DFT results

Task: estimate the r²SCAN result for Bi2CaF8(100) surface (space group I4/mmm) (8.4 Å thick film).
Answer: computed minimum direct band gap 4.988 eV

Q: What does HSE06+D3 give for Hf2SSe3 (space group P2/m)?
A: The computed minimum direct band gap is 1.399 eV and the orientationally averaged effective hole mass (harmonic average) is 0.284 m₀.
As measured, Hf2SSe3 (alloy, P-3m1) has a band gap of 1.35 eV (300 K, optical absorption edge).

Task: estimate the HSE06 result for In5P4Sb(010) surface (space group Cm) (4.2 Å thick film).
Answer: computed minimum direct band gap 2.431 eV

Q: What does HSE06 give for AlIn4N3P2(11-20) surface (space group R3m) (3.7 Å thick film)?
A: The computed minimum direct band gap is 2.449 eV.

Task: estimate the PBEsol+D3(BJ) result for Bi2Sb2Te3(11-20) surface (space group R-3m) (8.7 Å thick film).
Answer: computed minimum direct band gap 0.342 eV

Q: What does HSE06 give for Pb3S2Br2(110) surface (space group C2/m) (8.0 Å thick film)?
A: The computed minimum direct band gap is 2.956 eV.

Q: What does revTPSS give for NaO4I (space group C2/c)?
A: The computed minimum direct band gap is 2.345 eV.

Task: estimate the r2SCAN+rVV10 result for a free-standing 2D crystal of Ge2O3 (space group R-3) (2-layer).
Answer: computed minimum direct band gap 3.881 eV

Task: estimate the HSE12s result for CdMgTe2(110) surface (space group Pmc2_1) (11.9 Å thick film).
Answer: computed minimum direct band gap 2.684 eV

Task: estimate the HSEsol result for a free-standing 2D crystal of Pd2GeO6 (space group C2/m) (1 ML).
Answer: computed minimum direct band gap 3.498 eV and orientationally averaged effective hole mass (harmonic average) 5.271 m₀

Q: What does r²SCAN give for In4AlP5 (space group I-4m2)?
A: The computed minimum direct band gap is 1.453 eV.
Experiment gives Al0.2In0.8P (P63mc) a band gap of 1.8 eV (nanostructure, 300 K, broad cathodoluminescence peak assigned to the shell).

Q: What does TASK give for ZrO2(010) surface (space group C2/m) (10.4 Å thick film)?
A: The computed minimum direct band gap is 4.596 eV.
As measured, bulk ZrO2 (monoclinic, P21/c) has a smallest direct gap of 5.3 eV (electron energy loss spectroscopy).

Q: What does PBEsol give for PbTe2(001) surface (space group Pnnm) (4.7 Å thick film)?
A: The computed minimum direct band gap is 1.018 eV.

Task: estimate the HSEsol result for the (001) surface of Sn2GeSi2 (space group C2/m) (11.5 Å film, hydrogen-capped).
Answer: computed minimum direct band gap 0.937 eV

Q: What does N12-SX give for the (11-20) surface of InAl2NAs2 (space group P3m1) (5.8 Å film)?
A: The computed minimum direct band gap is 1.445 eV.

Task: estimate the HSE06 result for a (010) thin film of Ga3PAs2 (approximately 10 Å in thickness, {10-10}-oriented in the parent hexagonal frame, antimony in place of the outermost arsenic).
Answer: computed minimum direct band gap 0.938 eV

Task: estimate the r²SCAN result for Ge3Se2Te(010) surface (space group P2_1/m) (8.1 Å thick film).
Answer: computed minimum direct band gap 0.930 eV

Task: estimate the HSE06 result for CdCa2Sb2 (space group Cmc2_1).
Answer: computed minimum direct band gap 1.206 eV

Q: What does HSE06 give for HgRbSbSe3(001) surface (space group P2_1/c) (12.6 Å thick film)?
A: The computed minimum direct band gap is 2.048 eV.

Q: What does HISS give for NbTl2CsTe4 (space group I-42m)?
A: The computed minimum direct band gap is 2.498 eV.

Q: What does rVV10 give for a free-standing 2D crystal of AsP3 (space group Pm) (3-layer)?
A: The computed minimum direct band gap is 0.549 eV.

Q: What does PBEsol give for the (010) surface of Cd3ZnS2Se2 (space group Amm2) (5.3 Å film)?
A: The computed minimum direct band gap is 1.428 eV.

Task: estimate the HSEsol result for the (001) surface of RbBeF3 (space group P212121) (6.3 Å film).
Answer: computed minimum direct band gap 8.308 eV

Q: What does HISS give for CaRb2Br4 (space group C2/m)?
A: The computed minimum direct band gap is 5.849 eV.